First-principles data

ZrSnO4 [Pmn21] | CHGNet 0.3.0 (machine-learned potential) | V/N 13.0 Å^3/atom
BaGeF₆ [No. 166], (0001) biaxial strain, ε = +0.8% | GGA-PBE | lattice parameter a 7.557 Å | c 7.188 Å | density ρ 4.539 g/cc | average nearest-neighbor distance ⟨dNN⟩ 1.969 Å | shortest F–neighbor distance in the first coordination shell 1.837 Å | longest F–neighbour distance in the first coordination sphere 1.837 Å [experimental value: unstrained BaGeF6 (BaSiF6 type, R-3m): a = 7.3, c = 7.11 Å; unstrained BaGeF6 (R-3m): density 4.56 g/cm³]
AgCuCd [No. 74], -1.5% axial strain in the [001] direction | GGA-PBEsol | V/N 16.4 Å^3/atom
RuPt [No. 166], (0001) biaxial strain, ε = +0.5% | r²SCAN (remark: without LO-TO splitting) | highest phonon wavenumber at q = 0 (without LO–TO splitting) 210 cm-1
Li₂MgSi₂O₆ [No. 148], under 6 GPa | GGA-PBE | calculated electronic band gap 6.34 eV
YAP (YAlO₃), +1% axial strain in the [001] direction | GGA-PBEsol (remark: doubtful) | effective mass of electrons 1.43 m0
IrNiCuAl₃ [No. 63] | SevenNet-0 (machine-learned potential) | formation energy per atom -0.56 eV atom⁻¹
Sn₃CdO₄ [No. 12], in the Sn₃GeO₄ lattice | LDA | effective mass of electrons 0.57 m0
MoReSe₄ [No. 187] | PBE+D3(BJ) | formation energy per atom -0.39 eV atom⁻¹
body-centered tetragonal ZnO | r2SCAN+D3(BJ)-ATM | V/N 12.3 Å^3/atom [experimental value: ZnO (P63mc): volume 11.90 Å³/atom (293 K, diffraction)]
monoclinic HfO₂ [No. 14], (010) biaxial strain, ε = -0.5% | GGA-PBEsol | V/N 11.3 Å^3/atom [experimental value: unstrained HfO2 (P21/c): volume 11.53 Å³/atom (diffraction)]
PdNiSi₂ [No. 4], (010)-plane biaxial strain: +1%, cell clamped out of plane | GGA-PBE | density of states within about 0.2 eV of the Fermi energy 0.339 states/eV per atom | E(ε) − E(0) 2.616 meV atom⁻¹ | average in-plane stress (tensile positive) 3.115 GPa
Cu₆S₅Se [No. 156] | GGA-PBEsol | density of states within about 0.4 eV of the Fermi energy 0.739 states/eV per atom
Cd₆S₂Se₃Te [No. 157] | HSE06@PBE | calculated electronic band gap 1.65 eV
WCr3O12 [Pm] | rev-vdW-DF2 | ⟨dNN⟩ (Cr site, 5-fold coordination) 1.812 Å
Zn₄WO₇ [No. 216] | LDA | lattice parameter a 8.402 Å | density ρ 6.242 g/cc | average nearest-neighbor distance ⟨dNN⟩ 1.894 Å | shortest O–neighbor distance in the first coordination shell 1.860 Å | longest O–neighbour distance in the first coordination sphere 1.920 Å